Calculated properties

With r2SCAN, we obtain for PtReRh₂ (space group P4/mmm) a magnetic moment of 0.0 μB/atom.
Calculations on kyawthuite (BiSbO4) (space group C2/c) with r²SCAN+D4, averaged at 300 K yield an average hole effective mass of 2.89 m₀.
Calculations on Ta-doped WS₂ (10^20.65 cm⁻³) grown at 1100 °C with an anion share of 0.8 with r²SCAN (remark: an upper limit) yield a log10 of the compensating charge density in e/cm³ of 12.
Calculations on the diamond C(111) surface with 2/3 ML H and 1/3 ML OH at a strain of −2% with PBEsol yield an E_graft of 0.311 eV per site.
Calculations on a zb-BN layer (thickness d = 4 µm, doping N = 4 × 10¹⁵ cm⁻³) with PBEsol yield a formation energy relative to the binaries of 0.0 meV per atom.
Calculations on the (001) surface of stannite Cu2ZnSiTe4 (space group I-42m) (against: TiO2) with band alignment (HSE06, as a correction to r²SCAN+rVV10) yield a conduction-band discontinuity ΔEc with respect to rutile TiO₂ (HSE06) of 1.19 eV, a hole barrier Φh from rutile TiO₂ at the HSE06 level of -3.54 eV and a min(CBO, VBO) with respect to rutile TiO₂ (HSE06) of -3.54 eV.
With r2SCAN, we obtain for Bi₄Na₃Te₈ (space group P-3m1) a magnetic moment of 0.0 μB/atom.
Calculations on WP (tungsten phosphide) (space group P-6m2) with PBEsol yield a magnetic moment of 0.0 μB/atom.
With HSE06, we obtain for As₆Be₄Ca₃Zn₂ (space group P-3m1) a calculated band gap Eg of 1.1 eV.
With the study of doping limits (r²SCAN+rVV10, against HSE06's band edges), we obtain for CsCdSbSe3 (space group P21/c) an n-type Fermi-level limit below EC of 0.76 eV.
Calculations on F₇NiSc (space group P2₁) with r²SCAN+U yield an E_form of -2.7 eV atom⁻¹.
With PBE, we obtain for the CsRh₂Si₂(001) surface (space group I4/mmm) (alt. termination) a surface energy σ of 0.5 J m⁻².
Calculations on D022 HfGa3 (space group I4/mmm) with r2SCAN yield a magnetic moment of 0.0 μB/atom.
Calculations on vacancy-ordered double perovskite cesium tin(IV) chloride with r²SCAN+rVV10 yield a CBM effective mass of 0.57 m₀.
With r2SCAN, we obtain for AcBaGaO₄ (space group I4mm) a shear elastic modulus of 62 GPa and a Young's modulus E of 162 GPa.
With r2SCAN, we obtain for Al₃HNi₃Y₃ (space group P-6) an E_form of -0.6 eV atom⁻¹.
With r2SCAN, we obtain for Ag₃KS₄Sn (space group I222) a V/N of 23 Å³ per atom.
With a Pourbaix diagram (r²SCAN, with tabulated energies of ions and oxides), we obtain for CaNi₄Zn₂ (space group P4₂/mnm) (pH: 7) a ΔG_pbx (pH 7, 0 V) of 0.90 eV atom⁻¹, a fraction of non-O, non-H atoms dissolved or released as gas at pH 7 and 0 V of 43 % and a V(O-containing solid products)/V(parent) at pH 7, E = 0 V of 0.0.
With PBEsol interface line-up with HSE06 oxide band edges, we obtain for HfN on 1.8 nm HfO2 and 0.5 nm SiO2, cap plane with 1 Sr, oxygen plane with 2 N an effective work function of 4.35 eV.
With r²SCAN+rVV10, we obtain for GdHCl (space group R-3m) an energy of exfoliation of 13.7 meV/Å².
With PBEsol, we obtain for MoS2: monolayer MoS2 with 2 O and 2 H added, and 2 S removed, structure 515a24 a net change in energy since the start of -2.36 eV.
Calculations on β-arsenic tritelluride with r2SCAN yield a magnetic moment of 0.0 μB/atom.
Calculations on the AuBa₂BrO₂(011) surface (space group Immm) (alt. termination) with r²SCAN+rVV10 (remark: perhaps lowered by a distortion) yield a surface energy σ of 0.7 J m⁻².
Calculations on BaGa₂Y (space group Pmmn) with PBE yield a calculated density of 4.97 g/cm³, an energy above the convex hull of competing phases of 52 meV per atom, a cohesive energy (E_coh) of 3.32 eV atom⁻¹ and a Fermi-level density of states of 0.87 per eV per atom.